Calculated properties

- Ge6Si5C5 (space group Cm), external pressure of 4 GPa: LDA theoretical E_gap 0.0 eV
- RaPtCl6 (space group R-3m), biaxially strained by +1.5% in the (0001) plane, cell otherwise fixed: PBEsol median optical excitation energy 5.764 eV, E_strained − E_unstrained 0.977 meV/atom, mean in-plane stress σ∥ (positive = tensile) 0.545 GPa
- AlYCu2 (space group Fm-3m): PET-OMAD-S (machine-learned potential) (remark: without LO-TO splitting) highest-frequency Γ mode without LO–TO splitting 238 cm^-1
- beta-Ga2Se3 (space group Cc), +1% uniaxial strain along [001]: r²SCAN CBM effective mass 0.18 m_0
- GeZnO2 (space group P4mm): LAK DOS near EF (about ±0.4 eV) 0.143 states/eV per atom
- Mn3Sn (space group Pm-3m): TM (remark: not the ground state) atomic volume 14 Å³ per atom; vs observed: Mn3Sn (P63/mmc): volume = 15.77 Å³/atom (diffraction)
- Ag2Li2TiS4 (space group Cm): PBEsol (remark: doubtful) hole effective mass (harmonic mean over directions) 2.526 m_0
- Hf2GeSiO8 (space group I-4), +1% biaxial strain in the (001) plane: SCAN (remark: doubtful) hole effective mass (harmonic mean over directions) 1.511 m_0
- ordered Ta0.4Nb0.6 (space group I4/mmm): HSE06 E_f 0.0 eV/atom
- Y3Rh2Au (space group P4/mmm): LDA (remark: doubtful: it includes the strain energy of another functional's geometry) E_f -0.8 eV/atom
- C10H10AuN2S8 (space group P-1): optB88-vdW atomic volume 13 Å³ per atom; vs observed: volume = 13.30 Å³/atom (150 K, diffraction)
- Zr4Ru2NiGa (space group R-3m), uniaxial [0001] strain of +0.8%: r²SCAN atomic volume 18 Å³ per atom